Computed values

We ran r2SCAN+rVV10 on KNa$_{3}$Cl$_{4}$ in Pm$\bar{3}$m, No. 221 and found that its static k value is 7.
When elpasolite (K$_{2}$NaAlF$_{6}$) is calculated with r2SCAN, the static k value is 6.
When RbBiCl2F2 in Cmcm is calculated with r2SCAN+rVV10, the static k value is 16.
When SnF$_{2}$ in Fdd2, No. 43 is calculated with r2SCAN, the static k value is 15.
When Na$_{2}$LiPO$_{4}$ in I$\bar{4}$, No. 82 is calculated with r2SCAN+rVV10, the static k value is 9.
We ran r2SCAN on CsAsF$_{4}$ in P2$_{1}$, No. 4 and found that its static k value is 6.
When LiLu2O2N in P-3m1 is calculated with r2SCAN, the static k value is 43.
We ran r2SCAN on NaAlP$_{2}$S$_{6}$ in Fdd2, No. 43 and found that its static k value is 7.
When NaBiSe$_{2}$ in C2/c, No. 15 is calculated with r2SCAN, the static k value is 42.
We ran r2SCAN on KIn$_{2}$F$_{7}$ in Cmmm, No. 65 and found that its static k value is 9.
We ran r2SCAN on MoSI in F$\bar{4}$3m, No. 216 and found that its static k value is 9.
We ran r2SCAN on BaO in P6$_{3}$/mmc, No. 194 and found that its static k value is 33. As measured, BaO (Fm-3m) has a static permittivity of 34 (dielectric measurement up to radio frequencies).